First-principles data

Cd2 Mg1 S1 Te2 (010) surface (Imm2), thickness t = 13.2 Å / TM (remark: doubtful: it includes the strain energy of another functional's geometry) / surface energy: 0.3 J/m^2
Mo1 Re1 S8 V2 (Pmm2), neutral O interstitial (O$_{i}$), 24-site supercell / r²SCAN / N(E) within ~0.4 eV of E$_F$: 0.310 states/eV per atom
delafossite AgAlO$_2$ (R$\bar{3}$m) / HSE / calculated maximum gap around the Fermi energy: 2.878 eV / calculated E$_{LUMO}$ − E$_{HOMO}$: 2.878 eV [measured: band gap = 3.2 eV (3-layer polytype, powder, diffuse reflectance)]
CsCl-type LaTl / GGA-PBEsol / N(E) within ~0.2 eV of E$_F$: 0.938 states/eV per atom / mean carrier speed at the Fermi energy: 2.670 10⁵ m/s
Hf2 S10 Ta1 Zr2 (P$\bar{3}$m1), neutral O interstitial (O$_{i}$), 45-site supercell / r2SCAN-L / N(E) within ~0.4 eV of E$_F$: 0.211 states/eV per atom
14H-PbI$_2$ (P3m1), 2D sheet, 2L / rVV10 / conduction band minimum below the vacuum level: 4.1 eV
Au1 Ba6 Pd1 Pt2 (R3), Cu substituting for Pt (Cu$_{Pt}$) (site 1 of 2), substitution level 1/6 / WC / N(E) within ~0.4 eV of E$_F$: 0.554 states/eV per atom
Ag1 Eu1 F1 Se1 (101) surface (P4/nmm), thickness t = 11.1 Å / HSE (remark: doubtful: it includes the strain energy of another functional's geometry) / surface energy: 0.6 J/m^2
Al1 As4 Ga3 In2 Sb2 (P1) / TASK / electron effective mass: 0.07 m₀
Te2BiAsCl2 (Cm) / rVV10 / electron effective mass: 0.24 m₀
Sn2 Te3 (R$\bar{3}$m), 2D sheet, 1-layer / r2SCAN+rVV10+SOC / calculated band gap E$_g$: 0.0 eV
TiTaNbRu3 (P4mm), (110) surface, 6.5 Å film / GGA-PBEsol / work function φ: 4.6 eV
Au4 Cu1 Ga1 (010) surface (Cmmm), thickness t = 10.9 Å / vdW-DF3-opt2 / N(E) within ~0.2 eV of E$_F$: 0.326 states/eV per atom
In1 Ni1 Sb1 (110) surface (F$\bar{4}$3m), thickness t = 6.6 Å / GGA-PBEsol / N(E) within ~0.2 eV of E$_F$: 0.657 states/eV per atom
As1 Sb1 Y2 (11$\bar{2}$0) surface (P6$_3$/mmc), thickness t = 6.2 Å / HSE / calculated band gap E$_g$: 0.5 eV
Al2 O7 Si2 (P2$_1$/c), neutral Si-on-Al antisite (Si$_{Al}$), 44-site supercell / mTASK / net spin magnetisation per cell: 0.998 μ_B / largest local magnetic moment (spin contribution): 0.431 μ_B
GeSi3 (P3m1), neutral Ge vacancy (site 2 of 2), 32-atom cell, Ge-rich / HSE (remark: doubtful: it includes the strain energy of another functional's geometry) / formation energy: 4.0 eV
C3 Ge5 Pb4 Si4 (Imm2) / PET-MAD-S 1.6 (machine-learned potential) / θ$_D$ from the mean sound velocity: 240.9 K
Co2 Fe2 Mn1 Pd1 (P2/m) / GGA-PBEsol / V/N: 12 A^3/atom
Ag1 La1 Mg1 Si2 (100) surface (I$\bar{4}$m2), thickness t = 8.5 Å / DFT-LDA (remark: doubtful: it includes the strain energy of another functional's geometry) / surface energy: 1.4 J/m^2
PbBiAsO5 (P-1) / HSE / electron effective mass: 0.64 m₀
Ge1 Sc5 Te4 (100) surface (I4/m), thickness t = 9.1 Å / optPBE-vdW (remark: doubtful: it includes the strain energy of another functional's geometry) / surface energy: 0.9 J/m^2
double perovskite LiLa$_2$SbO$_6$ / GGA-PBEsol / V/N: 13 A^3/atom [measured: volume = 12.81 Å³/atom (diffraction)]
As1 N2 S1 Zr4 (P$\bar{6}$m2), neutral Zr vacancy (V$_{Zr}$) (site 1 of 2), 32-site supercell / BEEF-vdW / N(E) within ~0.4 eV of E$_F$: 0.292 states/eV per atom